First-principles data

## SrRu2Al2B (P4/mmm)
DFT (r2SCAN) results
bulk modulus K: 114 GPa

## gamma-brass Ag$_{9}$In$_{4}$
DFT (r2SCAN) results
bulk modulus K: 89 GPa

## monoclinic ordered Hf$_{0.5}$Ti$_{0.5}$O$_{2}$ (P2/c, no. 13)
r²SCAN+U results
bulk modulus K: 176 GPa
measured: Hf0.5Ti0.5O2 (columbite-type (alpha-PbO2), disordered cations, Pbcn): bulk modulus 147 GPa (ceramic, 300 K, high-pressure x-ray diffraction)

## hexagonal Pd$_{3}$Ta (P6$_{3}$/mmc, no. 194)
DFT (r2SCAN) results
bulk modulus K: 227 GPa

## tetragonal RuSiSr (P4/nmm, no. 129)
DFT (r2SCAN) results
bulk modulus K: 33 GPa

## TiB (Cmcm)
DFT (r2SCAN) results
bulk modulus K: 216 GPa

## LaYSn6 (Fm-3m)
DFT (r2SCAN) results
bulk modulus K: 61 GPa

## Cu11ZnGa4 (Pm-3m)
DFT (r2SCAN) results
bulk modulus K: 146 GPa